Computed values

ordered CuGa0.5Al0.5O2 (P2/c) | DFT-HSE06 | calculated bandgap energy 3.0 eV [lab value: CuGa0.5Al0.5O2 (alloy, R-3m): band gap = 2.84 eV (optical absorption)]
CsGaS2-mC16 (C2/c) | DD-r2SCANH with spin-orbit coupling | calculated bandgap energy 5.5 eV
GaTe (P-3m1) | DD-r2SCANH with spin-orbit coupling | calculated bandgap energy 1.1 eV [lab value: GaTe (C2/m): band gap = 1.69 eV (298 K)]
ReBr3 (P21/m) | DFT-HSE06 | calculated bandgap energy 1.5 eV
BiRh15B16O48 (R-3) | B3LYP | calculated bandgap energy 3.0 eV
SnO2 (Pbcn) | G0W0 with spin-orbit coupling | calculated bandgap energy 3.6 eV [lab value: SnO2 (P42/mnm): band gap = 3.6 eV (300 K, optical)]
MgWO4·H2O (C2/c) | DFT-HSE06 | calculated bandgap energy 6.5 eV
YLuO3 (P63/mmc) | DFT-HSE06 | calculated bandgap energy 4.8 eV
Al2Be12Mg3N12 (P-31m) | DFT-r2SCAN | calculated bandgap energy 4.9 eV
Mg3Y6O2N2Se6F2 (P-1) | DFT-HSE06 | calculated bandgap energy 2.5 eV
Sb3AsS6 (Pmc21) | DFT-HSE06 | calculated bandgap energy 1.4 eV
RbTaMoSeS3 (Pmm2) | DFT-HSE06 | calculated bandgap energy 1.2 eV
Sn7InCu4Rh4Zr8 (P2) | DFT-r2SCAN | calculated bandgap energy 0.0 eV
GaSbO4 (I41md) | DD-RSH-CAM with spin-orbit coupling | calculated bandgap energy 4.2 eV
IrAgS2 (P21/m) | r2SCANh | calculated bandgap energy 1.7 eV
CsRbZn8Sb2Te6O32 (P-1) | DFT-HSE06 | calculated bandgap energy 2.7 eV
Ir13Cu2O30 (Pm) | DFT-r2SCAN | calculated bandgap energy 0.0 eV
VHf7Sr16O32 (P2/m) | PBE0 | calculated bandgap energy 4.1 eV
KLiO (Cmce) | DFT-HSE06 | calculated bandgap energy 4.0 eV
KNaAl2Te2Se2 (C2/c) | DFT-HSE06 | calculated bandgap energy 2.9 eV
W4Sb3As3Se8 (P3), no spin | HSE06+D3 | calculated bandgap energy 0.8 eV
InKGe4Se6S4 (I-4) | DFT-HSE06 | calculated bandgap energy 2.8 eV
Ge2SiO6 (Ibam) | DFT-HSE06 | calculated bandgap energy 5.9 eV
HfSc3N3 (Pm-3m) | DFT-r2SCAN | calculated bandgap energy 0.0 eV